Calculated properties

| Crystal | Space group | System | Method | Result | measured |
|---|---|---|---|---|---|
| NiPt intermetallic | #12 | - | r2SCAN | magnetic moment per atom 0.6 μB per atom | Ni0.5Pt0.5 (alloy, Fm-3m): saturation moment per atom = 0.22 μB (average moment per atom) |
| gallium selenide | - | 2D form | PBEsol | mean 2D Young's modulus 71.83 N/m | - |
| V3Bi2 intermetallic | #166 | - | PBEsol | formation energy per atom 0.1 eV/atom | - |
| KYS2 | R-3m | (11-20) surface, 6.1 Å film | PET-MAD-S 1.6 (machine-learned potential) | surface formation energy 0.9 J m-2 | - |